Task: estimate the PET-MAD-S 1.6 (machine-learned potential) result for rhombohedral BaBiO₃ ((112̄0)-plane biaxial strain: +2.25%) (remark: doubtful: the cells may differ in a second way, such as a distortion that only some of them made, so their differences needn't come from the stated change).
Answer: total energy per atom referenced to zero strain 6.054 meV/atom

Task: estimate the SCAN result for CaMgC4 [Cmmm].
Answer: atomic volume 15.1 Å³/atom

Experiment gives BN (hexagonal (h-BN), P63/mmc) a smallest direct gap of 6.45 eV (film, doped, 300 K, photocurrent excitation spectroscopy).
Q: What does DFT-HSE06 give for h-BN [P63/mmc] (+4.5% shear strain between [11-20] and [1-100])?
A: The calculated smallest direct gap is 5.894 eV.

Q: What does DFT-PBEsol give for CdHg₂Zn₂Se₅ [R3m] ((0001)-plane biaxial strain: +2.4%)?
A: The atomic volume is 26.8 Å³/atom.

Task: estimate the r2SCAN+rVV10 result for Hf₂SnPtS₈ [P3m1].
Answer: minimum optical phonon frequency ω_min at the Γ point (imaginary modes negative) 17.09 cm-1

Task: estimate the DFT-r2SCAN result for Mg₂TaIn [P4/mmm] (at the lattice parameters of Mg₂HfIn).
Answer: electronic density of states near the Fermi level (within about 0.2 eV) 0.393 states/eV per atom, mean carrier speed at the Fermi energy 5.006 10⁵ m/s, unscreened plasma energy averaged over polarisation directions 3.925 eV, in-plane Drude plasma frequency 3.987 eV, c-axis unscreened plasma energy 3.797 eV and direction-averaged ρλ 20.58 10⁻¹⁶ Ω m²

Q: What does MACE-MPA-0 (machine-learned potential) give for Y₄AuZn [P4/mmm] (remark: without LO-TO splitting)?
A: The maximum zone-center phonon frequency (no LO-TO splitting) is 132 cm-1.

Q: What does DFT-PBEsol give for NbAl [P6₃/mmc]?
A: The ρ_ph(300 K) in the ab plane is 17.09 μΩ-cm, the ρ_c (phonon-limited, 300 K) is 29.63 μΩ-cm, the electron-phonon coupling strength λ is 0.535 and the conduction-electron mean free path at room temperature is 6.092 nm.